{"formula": "AgNCO", "sg": "No. 148", "case": "substitutional As impurity at the N site, 1/12 substitution", "xc": "HSE06", "computed largest energy gap near the Fermi level [eV]": 2.122, "computed energy gap between occupied and unoccupied states [eV]": 2.122}
{"formula": "Cd3Hg2ZnSe6", "sg": "No. 6", "case": "substitutional In impurity at the Hg site (site 2 of 2), 1/4 substitution", "xc": "HSE06", "computed largest energy gap near the Fermi level [eV]": 0.755, "computed energy gap between occupied and unoccupied states [eV]": 0.000}
{"formula": "Hf2FePtSb2", "sg": "No. 122", "case": "neutral Fe on the Sb site, 24-atom supercell", "xc": "r2SCAN", "remark": "doubtful", "computed largest energy gap near the Fermi level [eV]": 0.289, "computed energy gap between occupied and unoccupied states [eV]": 0.000}
{"formula": "NaLi2LaBi2", "sg": "C2/m", "xc": "HSE06", "computed largest energy gap near the Fermi level [eV]": 0.467, "computed energy gap between occupied and unoccupied states [eV]": 0.467}
{"formula": "monoclinic ZrO2", "case": "substitutional Zn impurity at the Zr site, 1/8 substitution", "measured": "undoped ZrO2 (P21/c): band gap = 5.5 eV", "xc": "r2SCAN", "computed largest energy gap near the Fermi level [eV]": 3.516, "computed energy gap between occupied and unoccupied states [eV]": 0.341}
{"formula": "SrBi2ZrO6", "sg": "No. 146", "xc": "HISS", "computed largest energy gap near the Fermi level [eV]": 4.909, "computed energy gap between occupied and unoccupied states [eV]": 4.909}
{"formula": "BeZn3Te4", "sg": "No. 115", "xc": "LDA", "computed largest energy gap near the Fermi level [eV]": 1.478, "computed energy gap between occupied and unoccupied states [eV]": 1.478}
{"formula": "SrAl4O7", "sg": "C2/c", "case": "Sc substituting for Al (site 2 of 2), 1 in 8", "measured": "SrAl4O7 (C2/c): optical gap = 5.11 eV (powder, doped with 15% Dy3+, combustion synthesis, UV absorption)", "xc": "HSE06", "computed largest energy gap near the Fermi level [eV]": 5.441, "computed energy gap between occupied and unoccupied states [eV]": 5.441}
{"formula": "Rb3RhH6", "sg": "No. 225", "case": "substitutional Sr impurity at the Rb site (6-fold site), 1/12 substitution", "xc": "PBEsol", "computed largest energy gap near the Fermi level [eV]": 2.030, "computed energy gap between occupied and unoccupied states [eV]": 0.000}
{"formula": "Hg3Zn3SeTe5", "sg": "Pm", "case": "Ga substituting for Hg (site 3 of 3), 1 in 6", "xc": "r2SCAN", "computed largest energy gap near the Fermi level [eV]": 0.374, "computed energy gap between occupied and unoccupied states [eV]": 0.000}
{"formula": "wurtzite-derived Zn3WN4", "case": "substitutional P impurity at the N site (site 3 of 3), 6.25% P-doped", "measured": "undoped Zn3WN4 (Pmn21): band gap = 4.0 eV (powder, diffuse reflectance)", "xc": "N12-SX", "computed largest energy gap near the Fermi level [eV]": 3.292, "computed energy gap between occupied and unoccupied states [eV]": 3.292}
{"formula": "Cs4Cu2SbBi", "sg": "No. 38", "case": "neutral missing Cs atom (16-fold site), 32-atom supercell", "xc": "HSE06", "computed largest energy gap near the Fermi level [eV]": 1.351, "computed energy gap between occupied and unoccupied states [eV]": 0.000, "net magnetic moment of the simulation cell (spin only) [μB]": 1, "highest spin moment of any atom [μB]": 0.096}
{"formula": "In5AlP4As2", "sg": "P-4m2", "xc": "HSE06", "computed largest energy gap near the Fermi level [eV]": 1.237, "computed energy gap between occupied and unoccupied states [eV]": 1.237}
{"formula": "hexagonal YGaO3", "sg": "No. 185", "xc": "DD-RSH-CAM", "computed largest energy gap near the Fermi level [eV]": 6.212, "computed energy gap between occupied and unoccupied states [eV]": 6.212}
{"formula": "Cd5ZnS3Se3", "sg": "No. 156", "case": "neutral missing Cd atom (site 1 of 5), 36-atom supercell", "xc": "PBE0", "remark": "doubtful: a hybrid seldom loses a moment, so this one has probably kept a false state from its start", "computed largest energy gap near the Fermi level [eV]": 1.547, "computed energy gap between occupied and unoccupied states [eV]": 0.000, "net magnetic moment of the simulation cell (spin only) [μB]": 0.000, "highest spin moment of any atom [μB]": 0.082}
{"formula": "2H delafossite CuAlO2", "xc": "rSCAN", "computed largest energy gap near the Fermi level [eV]": 2.285, "computed energy gap between occupied and unoccupied states [eV]": 2.285}